Computed values

HSE06 gives Ba2MgTeO6 [R-3m] a calculated band-gap energy of 4.9 eV.

PBEsol gives the (111) surface plane of cubic Li1 Pt2 Ti1 [Fm-3m] an electron work function of 3.9 eV.

r²SCAN predicts that tetragonal Nb2 Si1 [I4/mcm] has a shear modulus of 107 GPa and an elastic modulus of 273 GPa.

r²SCAN gives trigonal Cu2 S3 [P-3m1] a formation energy of -0.1 eV/atom.

r2SCAN+rVV10 predicts that monoclinic Be1 Cd2 Mg1 S4 [Pc] has a formation energy of -1.1 eV/atom.

r²SCAN gives rhombohedral Al3 Fe1 Zr2 [R-3m] a magnetic moment of 0.3 Bohr magnetons per atom.

r²SCAN predicts that tetragonal C1 N2 Y1 Zr2 [P4/nmm] has a ρ of 6.51 g/cc, an energy above the convex hull of competing phases of 68 meV atom⁻¹, a cohesive energy of 7.06 eV/atom and a N(EF) of 0.19 per eV per atom.

PBEsol gives Ta6Nb3Tl3N4 [P63/mcm] a bulk elastic modulus of 186 GPa.

r2SCAN+rVV10 predicts that thorutite (ThTi2O6) has a magnetic moment of 0.0 Bohr magnetons per atom.

In experiments on Al2 Se3 (Cc), the band gap is 3.1 eV and the density is 3.91 g/cm³ (monoclinic). HSE06 predicts that monoclinic Al2 Se3 [Cc] has a calculated min. direct gap of 3.06 eV, a ρ of 3.82 g/cc and an energy above the convex hull of competing phases of 18 meV atom⁻¹.

r²SCAN predicts that K5Li5Tl2Ba5Zn6GeF36 [Cm] has a formation energy of -3.1 eV/atom.

r²SCAN predicts that NbO(PO4) [Cmc21] has a ρ of 3.25 g/cc and a cohesive energy of 6.13 eV/atom.

r²SCAN predicts that PaPt2In [Amm2] has a shear modulus of 21 GPa and an elastic modulus of 60 GPa.

In experiments on Li3GaN2 (Ia-3), the density is 3.35 g/cm³ (powder). r²SCAN gives Li3GaN2 [Ia-3] a ρ of 3.61 g/cc, an energy above the convex hull of competing phases of -149 meV atom⁻¹ and a cohesive energy of 3.52 eV/atom.

r²SCAN gives rhombohedral F36 K1 Na11 Rh6 [R3] (remark: the magnetic order is undecided) a magnetic moment of 0.0 Bohr magnetons per atom.

r2SCAN+rVV10 predicts that monoclinic Ni1 P2 S6 Zn1 [C2] has a ρ of 3.28 g/cc, an energy above the convex hull of competing phases of 3 meV atom⁻¹ and a cohesive energy of 3.69 eV/atom.